Compound, Symmetry, System, Method, Remark, Result, experiment
wurtzite MgTe, P63mc, -, PET-OMAD-S (machine-learned potential), without LO-TO splitting, highest phonon wavenumber at q = 0 (without LO–TO splitting) 259 cm^-1, -
wurtzite aluminum nitride, -, biaxially strained by -1% in the (0001) plane, r2SCAN+rVV10, -, calculated energy band gap 5.14 eV, "unstrained AlN (hexagonal, P63mc): band gap = 6.3 eV"
tetragonal cesium superoxide, "I4/mmm, No. 139", biaxially strained by +1% in the (110) plane, DFT (PBEsol), -, "near-Fermi-level density of states (DOS, window half-width ≈ 0.2 eV) 2.120 states/eV per atom; Fermi velocity averaged over the Fermi surface 0.960 10⁵ m/s; direction-averaged ωp 1.854 eV; orientation-averaged ρλ product 14.11 10⁻¹⁶ Ω m²; total energy per atom referenced to zero strain 1.019 meV atom⁻¹; average in-plane normal stress (+ tensile, − compressive) 0.551 GPa", -
delafossite copper aluminum oxide, "R-3m, No. 166", biaxially strained by -1% in the (0001) plane, rigid-ion Morse (force field), -, cell volume per atom 9.7 Å³ per atom, unstrained CuAlO2 (R-3m): volume = 10.04 Å³/atom (diffraction)
BaCu2S2, I4/mmm, -, DFT (PBE), -, calculated energy band gap 0.52 eV, BaCu2S2 (phase not stated): band gap = 2.3 eV
Al2As3Ga, "P3m1, No. 156", -, r2SCAN meta-GGA, -, cell volume per atom 22.9 Å³ per atom, -
zinc-blende GaSb, F-43m, +1.5% uniaxial strain along [111], DFT (PBEsol), -, polycrystalline shear wave velocity 2.348 km s⁻¹; θD^el 253.1 K, "unstrained GaSb (F-43m): transverse speed of sound = 2.52 km/s; unstrained GaSb (sphalerite, F-43m): Debye temperature = 270 K (at 80 K)"
Föppl-structure lithium peroxide, -, pressure: 6 GPa, r2SCAN+rVV10, -, calculated energy band gap 2.82 eV, "LiO (P63/mmc) at ambient pressure: optical gap = 3.0 eV (powder, 295 K, UV/Vis diffuse reflectance)"
Al2AsP, "P-4m2, No. 115", biaxially strained by +1% in the (001) plane, DFT (PBEsol), -, out-of-plane strain ε⊥ for the (001) orientation -1.032 %, -
diamond-cubic germanium, -, -, DFT (PBE), -, "near-Fermi-level density of states (DOS, window half-width ≈ 0.2 eV) 0.026 states/eV per atom; G_Hill 45.03 GPa; Hill-averaged Young's modulus 107.9 GPa; elastic stiffness c11 104.3 GPa; elastic stiffness c12 37.19 GPa; elastic stiffness c44 54.86 GPa", "shear modulus = 56.4 GPa (isotropic-solid value), Young's modulus = 141 GPa (orientation average), C11 = 126 GPa (cubic, single crystal), C12 = 48 GPa (cubic, single crystal, 298 K), C44 = 67 GPa (single crystal, 293 K, ultrasonic)"
rock salt titanium carbide, "Fm-3m, No. 225", -, r2SCAN meta-GGA, -, cell volume per atom 10.1 Å³ per atom, volume = 10.13 Å³/atom (diffraction)
FIK2, "P4/mmm, No. 123", -, DFT (PBE), -, cell volume per atom 36.6 Å³ per atom, -
cesium auride (CsAu), "Pm-3m, No. 221", biaxially strained by +1.6% in the (110) plane, DFT (PBEsol), -, longitudinal sound speed in the polycrystalline material 1.784 km s⁻¹; polycrystalline shear wave velocity 1.019 km s⁻¹; θD^el 101.5 K, "unstrained CsAu (CsCl type, Pm-3m): Debye temperature = 72 K (4.2 K, from recoil-free fraction relative to metallic Au, at 1 bar, 197Au Mössbauer spectroscopy)"
AlIn2N3, "I-4m2, No. 119", [001] axis strained uniaxially by +2.4%, DFT (PBEsol), without LO-TO splitting, highest phonon wavenumber at q = 0 (without LO–TO splitting) 650 cm^-1, -
beta-magnesium silicide, -, [111] axis strained uniaxially by +1%, DFT (PBEsol), -, lattice parameter a 6.338 angstrom; mass per unit volume 2.001 g/cm3; mean nearest-neighbour (NN) spacing 2.738 angstrom; minimum first-shell distance around Mg 2.738 angstrom; maximum distance from Mg to its first-shell neighbors 2.762 angstrom; mean ε_trans -0.175 %, "unstrained Mg2Si (Fm-3m): density = 1.94 g/cm³ (300 K); unstrained Mg2Si (β, cubic, Fm-3m): a = 6.39 Å (precipitate phase in Al-Mg-Si alloys)"
alpha-potassium bifluoride, -, pressure: 8 GPa, GW (G₀W₀@PBE), -, calculated energy band gap 11.99 eV, -
Al, Fm-3m, +1% biaxial strain in the (110) plane, RPBE, "doubtful: the k-mesh, or the interpolation on it, may be too coarse", "total energy per atom referenced to zero strain 1.136 meV atom⁻¹; average in-plane normal stress (+ tensile, − compressive) 1.449 GPa", -
cubic lithium antimonide, -, "(001) in-plane biaxial strain of +1.6%, no out-of-plane cell relaxation", r2SCAN meta-GGA, -, calculated energy band gap 1.08 eV, "unstrained Li3Sb (β, Fm-3m): band gap = 1.25 eV"
I4KLi3, "Pm-3m, No. 221", -, DFT (PBEsol), -, ΔHf -1.34 eV/atom, -
B6P, R-3m, -, r2SCAN meta-GGA, doubtful, directionally averaged hole effective mass (harmonic mean) 0.584 mₑ, -
rock-salt RbF, Fm-3m, at 3 GPa, DFT (PBE), -, G_Hill 15.64 GPa; Hill-averaged Young's modulus 41.41 GPa; elastic stiffness c11 82.05 GPa; elastic stiffness c12 17.88 GPa; elastic stiffness c44 9.23 GPa, "RbF (NaCl structure, Fm-3m) at ambient pressure: shear modulus = 12.84 GPa (polycrystal, 298 K, Voigt-Reuss-Hill average of single-crystal constants, from single-crystal elastic constants), Young's modulus = 33.35 GPa (polycrystal, 298 K, Voigt-Reuss-Hill average of single-crystal constants, from single-crystal elastic constants); RbF (NaCl type, Fm-3m) at ambient pressure: C11 = 55.2 GPa (single crystal, 298 K), C12 = 14 GPa (single crystal, 298 K), C44 = 9.3 GPa (single crystal, 298 K)"
ZnO, F-43m, -, rigid-ion Morse (force field), -, E − E_rocksalt 77.67 meV atom⁻¹, -
BaZn, "Pm-3m, No. 221", -, r2SCAN meta-GGA, -, calculated energy band gap 0.00 eV, -
MoN2Ti, "P-6m2, No. 187", cell parameters taken from HfMoN2, r2SCAN meta-GGA, -, basal-plane ρλ 11.38 10⁻¹⁶ Ω m²; c-axis resistivity–mean free path product 15.05 10⁻¹⁶ Ω m², -